{"formula": "fergusonite gadolinium niobate", "case": "substitutional Cd impurity at the Nb site, 1 in every 4 substituted", "xc": "r²SCAN", "calculated widest DOS gap near the Fermi level E_F [eV]": 2.896, "calculated ε(lowest unoccupied) − ε(highest occupied) [eV]": 0.000, "experiment": "undoped GdNbO4 (monoclinic fergusonite, C2/c): band gap 4.93 eV (powder, UV-vis diffuse reflectance)"}
{"formula": "Mg2SnSiN4", "sg": "P2221", "case": "neutral N vacancy (next to 1 Si), 32-atom cell", "xc": "HSE", "calculated widest DOS gap near the Fermi level E_F [eV]": 1.777, "calculated ε(lowest unoccupied) − ε(highest occupied) [eV]": 0.648, "net spin magnetization integrated over the cell [Bohr magnetons]": 1, "largest local magnetic moment (spin contribution) [Bohr magnetons]": 0.098}
{"formula": "Al4As3Sb", "sg": "I212121", "xc": "HSE", "calculated widest DOS gap near the Fermi level E_F [eV]": 1.924, "calculated ε(lowest unoccupied) − ε(highest occupied) [eV]": 1.924}
{"formula": "wolframite-type indium tantalate", "case": "substitutional Y impurity at the In site, 1 in every 4 substituted", "xc": "HSE", "calculated widest DOS gap near the Fermi level E_F [eV]": 5.376, "calculated ε(lowest unoccupied) − ε(highest occupied) [eV]": 5.376}
{"formula": "InGa2Al2Sb5", "sg": "Cm", "case": "Si substituting for Ga (site 1 of 2), 1 in 6", "xc": "mTASK", "calculated widest DOS gap near the Fermi level E_F [eV]": 1.171, "calculated ε(lowest unoccupied) − ε(highest occupied) [eV]": 0.000}
{"formula": "NaAg2AsO4", "sg": "I-42m", "case": "substitutional Si impurity at the As site, 1 in every 4 substituted", "xc": "r2SCAN+D3(BJ)", "calculated widest DOS gap near the Fermi level E_F [eV]": 0.793, "calculated ε(lowest unoccupied) − ε(highest occupied) [eV]": 0.077}
{"formula": "CsCdInP2", "sg": "C2/m", "case": "substitutional Si impurity at the P site (3-fold site), 1 in every 12 substituted", "xc": "DFT-LDA", "calculated widest DOS gap near the Fermi level E_F [eV]": 0.488, "calculated ε(lowest unoccupied) − ε(highest occupied) [eV]": 0.000}
{"formula": "RaSb2O6", "sg": "P-31m", "case": "substitutional Sn impurity at the Sb site, 1 in every 12 substituted", "xc": "DD-PBE0", "calculated widest DOS gap near the Fermi level E_F [eV]": 4.590, "calculated ε(lowest unoccupied) − ε(highest occupied) [eV]": 0.000, "net spin magnetization integrated over the cell [Bohr magnetons]": 1, "largest local magnetic moment (spin contribution) [Bohr magnetons]": 0.152}
{"formula": "delafossite silver indium oxide", "case": "substitutional Fe impurity at the In site, 14.3% Fe-doped", "xc": "HSE", "remark": "doubtful", "calculated widest DOS gap near the Fermi level E_F [eV]": 1.707, "experiment": "undoped AgInO2 (3-layer polytype, R-3m): band gap 2.05 eV (powder, diffuse reflectance)"}
{"formula": "HfZr3S3Se5", "sg": "Cm", "case": "substitutional Y impurity at the Zr site (next to 2 S and 4 Se), 1 in every 6 substituted", "xc": "DFT-LDA", "calculated widest DOS gap near the Fermi level E_F [eV]": 0.269, "calculated ε(lowest unoccupied) − ε(highest occupied) [eV]": 0.000}
{"formula": "InAl3P2As2", "sg": "Pm", "case": "neutral Al vacancy (site 2 of 3), 32-atom cell", "xc": "HSE", "calculated widest DOS gap near the Fermi level E_F [eV]": 1.053, "calculated ε(lowest unoccupied) − ε(highest occupied) [eV]": 0.000}
{"formula": "BaSrAl4O8", "sg": "Imm2", "case": "H substituting for O (site 2 of 3), 6.25% H", "xc": "HSE", "calculated widest DOS gap near the Fermi level E_F [eV]": 3.546, "calculated ε(lowest unoccupied) − ε(highest occupied) [eV]": 1.672, "net spin magnetization integrated over the cell [Bohr magnetons]": 1, "largest local magnetic moment (spin contribution) [Bohr magnetons]": 0.119}
{"formula": "CsRb2IrO4", "sg": "I-4m2", "case": "S substituting for O, 1 in 16", "xc": "r²SCAN", "calculated widest DOS gap near the Fermi level E_F [eV]": 0.333, "calculated ε(lowest unoccupied) − ε(highest occupied) [eV]": 0.333}
{"formula": "K2Al2O3F2", "sg": "C2/m", "case": "substitutional P impurity at the O site (4-fold site), 1 in every 12 substituted", "xc": "HSE", "calculated widest DOS gap near the Fermi level E_F [eV]": 2.060, "calculated ε(lowest unoccupied) − ε(highest occupied) [eV]": 2.060, "net spin magnetization integrated over the cell [Bohr magnetons]": 1, "largest local magnetic moment (spin contribution) [Bohr magnetons]": 0.446}
{"formula": "RbBe2F5", "sg": "C2", "xc": "DD-r2SCANH", "calculated widest DOS gap near the Fermi level E_F [eV]": 13.77, "calculated ε(lowest unoccupied) − ε(highest occupied) [eV]": 13.77}
{"formula": "stannite copper cadmium tin selenide", "sg": "I-42m", "case": "substitutional Sc impurity at the Sn site, 1 in every 4 substituted", "xc": "HSE", "remark": "doubtful", "calculated widest DOS gap near the Fermi level E_F [eV]": 0.885, "experiment": "undoped Cu2CdSnSe4 (tetragonal, I-42m): band gap 0.89 eV"}
{"formula": "Zn25Fe2Se27", "sg": "I-4m2", "case": "middle pair", "xc": "r²SCAN", "calculated widest DOS gap near the Fermi level E_F [eV]": 0.635, "calculated ε(lowest unoccupied) − ε(highest occupied) [eV]": 0.635}
{"formula": "Mg2AlTaN4", "sg": "Pmn21", "case": "substitutional Se impurity at the N site (site 3 of 3), 1 in every 16 substituted", "xc": "MVS", "calculated widest DOS gap near the Fermi level E_F [eV]": 3.770, "calculated ε(lowest unoccupied) − ε(highest occupied) [eV]": 0.000}
{"formula": "In8P7As", "sg": "Amm2", "xc": "GGA-PBEsol", "calculated widest DOS gap near the Fermi level E_F [eV]": 0.416, "calculated ε(lowest unoccupied) − ε(highest occupied) [eV]": 0.416}
{"formula": "Fr2AsP2", "sg": "Fmmm", "case": "neutral P monovacancy, 30 atoms per supercell", "xc": "DD-r2SCANH", "calculated widest DOS gap near the Fermi level E_F [eV]": 1.370, "calculated ε(lowest unoccupied) − ε(highest occupied) [eV]": 1.370, "net spin magnetization integrated over the cell [Bohr magnetons]": 1, "largest local magnetic moment (spin contribution) [Bohr magnetons]": 0.232}
{"formula": "AuTlBr4", "sg": "C2/m", "xc": "r2SCAN+rVV10", "calculated widest DOS gap near the Fermi level E_F [eV]": 2.219, "calculated ε(lowest unoccupied) − ε(highest occupied) [eV]": 0.943}
{"formula": "Rb4CuSi2O7", "sg": "P-1", "xc": "DSH", "calculated widest DOS gap near the Fermi level E_F [eV]": 6.686, "calculated ε(lowest unoccupied) − ε(highest occupied) [eV]": 6.686, "largest local magnetic moment (spin contribution) [Bohr magnetons]": 0.864}
{"formula": "Ga2Al5PAs6", "sg": "Cm", "xc": "DD-r2SCANH", "calculated widest DOS gap near the Fermi level E_F [eV]": 2.197, "calculated ε(lowest unoccupied) − ε(highest occupied) [eV]": 2.197}
{"formula": "Na2ScAgF6", "sg": "R3", "case": "O substituting for F (4-fold site), 1 in 24", "xc": "HSE", "calculated widest DOS gap near the Fermi level E_F [eV]": 2.570, "calculated ε(lowest unoccupied) − ε(highest occupied) [eV]": 2.570, "net spin magnetization integrated over the cell [Bohr magnetons]": 1, "largest local magnetic moment (spin contribution) [Bohr magnetons]": 0.644}